Computed values

[LDA] HfSe2 in P63/mmc, sheet, 2 layers: ionization potential = 6.23 eV
[r2SCAN] β-HfNI, free-standing 2D crystal, 2 layers: ionization potential = 5.24 eV
[PBEsol] (001)-oriented cubic PdSi surface in P213, 4.9 Å film (remark: doubtful: it includes the strain energy of another functional's geometry): surface energy = 0.85 J/m2
[r2SCAN] TaTi3Si4 in Pmmm, neutral N interstitial, 32-atom cell: largest shift of a host atom = 0.252 Å
[PBE] rhombohedral InGaO3 in R3c, Pb_In defect, 12.5% Pb: lattice constant a = 5.353 Å, lattice constant c = 14.03 Å, mean distance from the doped site to its 6 nearest neighbours = 2.333 Å, change in volume per atom = 1.175 %
[PET-MAD-S 1.6+D3(BJ) (machine-learned potential)] rhombohedral ordered In0.8Al0.2P0.6Sb0.4 in R3m (remark: without LO-TO splitting): highest zone-center phonon = 418 cm-1
[PBE] Ga3AlAs2PSb in Pm: formation energy = -0.31 eV/atom
[LAK] cubic Ni3CoSi8 in Pm-3m (remark: doubtful): density of states within about 0.4 eV of the Fermi level = 0.178 states/eV per atom
[SCAN] cubic ordered Cs0.25Rb0.75H in Pm-3m: computed widest gap near the Fermi level = 2.777 eV, computed gap between filled and empty levels = 2.777 eV
[PBE] (10-10)-oriented hexagonal ZnTe surface in P63mc, 11.1 Å film: electron affinity = 3.40 eV [experimental value: ZnTe (F-43m): electron affinity = 3.5 eV (approximate value)]
[PET-OMAD-S (machine-learned potential)] (11-20)-oriented trigonal Mo2W surface in P-3m1, 9.0 Å film: surface energy = 3.15 J/m2
[WC] rhombohedral FeLaSr2O6 in R-3, Na_Sr defect, 1 in 6: net spin moment of the cell = 10 μB, largest spin moment on one atom = 2.421 μB
[PBE+D3(BJ)] LiTa2S4 in P-3m1, sheet, 1 layer: mean distance to the nearest neighbour = 2.474 Å, height between the outermost atoms = 9.463 Å, lattice constant a = 3.321 Å
[r2SCAN+rVV10] Li2SrNb2O7 in Cmcm (remark: doubtful: it includes the strain energy of another functional's geometry): formation energy = -2.89 eV/atom
[HSE06@PBE] trigonal MgGeN2 in P3m1, V_Mg (q = 0) defect, 36-atom cell: computed widest gap near the Fermi level = 1.185 eV, computed gap between filled and empty levels = 1.185 eV, largest spin moment on one atom = 0.205 μB [experimental value: MgGeN2 (Pna21): band gap = 4.28 eV (film, optical transmittance)]
[PBEsol] cubic Mo2WTa in Fm-3m (remark: doubtful: it includes the strain energy of another functional's geometry): formation energy = -0.13 eV/atom
[PBEsol] (11-20)-oriented trigonal NiPtCo surface in P3m1, 5.2 Å film: mean distance to the nearest neighbour = 2.384 Å, distance between the film's outermost nuclei = 4.017 Å, shortest distance between two atoms = 2.306 Å
[PBE] orthorhombic Ti2ScN3 in Immm: formation energy = -1.79 eV/atom
[PBEsol] YSc2N3 in P-3m1, (10-10) surface, 11.3 Å film: mean distance to the nearest neighbour = 2.130 Å, distance between the film's outermost nuclei = 9.763 Å, shortest distance between two atoms = 1.983 Å
[r2SCAN] In2Ga2P3As in R3m, neutral P-on-As antisite, 32-atom cell: mean outward shift of the defect site's first shell of neighbours = -0.055 Å, largest shift of a host atom = 0.065 Å
[r2SCAN0] orthorhombic NbTaO5 in Pmc21, V_O (q = 0) defect (next to 1 Nb and 1 Ta), 28-atom cell: computed widest gap near the Fermi level = 2.485 eV, computed gap between filled and empty levels = 1.705 eV
[PBEsol] Pb2ZrTiO6 in Fm-3m: mean electronic relative permittivity = 7.639 [experimental value: PbZr0.5Ti0.5O3 (perovskite, P4mm): electronic permittivity = 5.64 (film, spectroscopic ellipsometry)]
[PBEsol] monoclinic AgKSiO3 in C2/c: volume = 14.1 Å³/atom
[PBEsol] trigonal GeSi5C5Sn in P3m1, In_Si defect (site 1 of 5), 1 in 15: lattice constant a = 3.263 Å, lattice constant c = 16.77 Å, mean distance from the doped site to its 4 nearest neighbours = 2.217 Å, change in volume per atom = 2.881 %
[PBEsol] (100)-oriented orthorhombic SnGeSi surface in Imm2, 6.2 Å film, hydrogen-capped: surface energy relative to the bulk and H2 molecules = 0.300 J/m²
[PBEsol] tetragonal Ti5Te4 in I4/m, Ti_Te (q = 0) defect, 27-atom cell: mean outward shift of the defect site's first shell of neighbours = -0.080 Å, largest shift of a host atom = 0.173 Å
[WC] Ge2Si2N4SO in Cm (remark: doubtful: it includes the strain energy of another functional's geometry): energy of mixing from GeSiN2O and GeSiN2S in the Cm structure = -47.63 meV/atom
[rVV10] (110)-oriented zinc-blende AlSb surface, 11.0 Å film: surface energy = 0.69 J/m2
[HSE06@PBE] ilmenite-type MgGeO3: computed widest gap near the Fermi level = 5.746 eV, computed gap between filled and empty levels = 5.746 eV [experimental value: MgGeO3 (Pbca): optical gap = 5.68 eV (polycrystal, 295 K, diffuse reflectance)]
[HSE06] Ga2O3, (100) surface slab, about 12 Å thick, with In for the outermost Ga: computed band gap = 3.56 eV
[B3LYP] tetragonal ordered CdSe0.5S0.5 in P-4m2 (remark: doubtful: it includes the strain energy of another functional's geometry): energy of mixing from CdSe and CdS in the F-43m structure = 6.181 meV/atom
[r2SCAN] trigonal ZrTi5N6 in P-3m1, B_N defect (site 3 of 3), 16.7% B: lattice constant a = 3.069 Å, lattice constant c = 15.13 Å, mean distance from the doped site to its 6 nearest neighbours = 2.265 Å, change in volume per atom = 3.406 %